Computed values

Mn3Ni [Pm-3m] / MEAM (force field) / lowest ω_opt(Γ) (< 0 if imaginary): 162.7 cm-1
C15 TaCo2 [Fd-3m] / SevenNet-l3i5 (machine-learned potential) / E_form: -0.3 eV per atom
Cd₃ZnS₄ (cadmium zinc sulfide) [P3m1] / HISS / cell volume per atom: 24 Å³ per atom
intermetallic SrAu₃Ga₂ [P6/mmm] / SCAN / calculated band gap: 0.0 eV
intermetallic Ti₂AuZn [I4/mmm], constrained to the Ti₂PdZn lattice / DFT-PBEsol / ρ0λ within the basal plane: 5.260 10⁻¹⁶ Ω m² / ρλ along the c-axis: 13.18 10⁻¹⁶ Ω m²
Ag₂CoSiO₄ [I4̄2m] / LDA+U+SOC (remark: doubtful: so small a gap may close between the k-points) / calculated band gap: 0.0 eV
intermetallic Fe₃GaZn₂ [P6/mmm] / DFT-HSE06 (remark: not the ground state) / calculated band gap: 0.0 eV
Zn₆Te₅O [Pm] / SevenNet-0 (machine-learned potential) (remark: without LO-TO splitting) / top zone-centre optical mode: 433 cm-1
intermetallic IrGa [P6₃/mmc] / DFT-PBEsol / E_form: -0.1 eV per atom [lab value: IrGa (Pm-3m): formation enthalpy -86.6 kJ/mol (298 K, direct synthesis calorimetry)]
Zr2NbPd [P4/mmm] / DFT-r2SCAN / intrinsic resistivity at 300 K: 28 uOhm cm
Sr₂HfZrP₄ (strontium hafnium zirconium phosphide) [P2/m] / PBEsol+U / calculated band gap: 0.0 eV
Al₂Se₅ (aluminum selenide) [I4/m] / DFT-r2SCAN / D_calc: 4.227 g/cc / ⟨dNN⟩: 2.451 Å / a-axis lattice constant: 7.426 Å / unit-cell edge length c: 6.395 Å / average distance from the Al site to its 4 nearest neighbors: 2.414 Å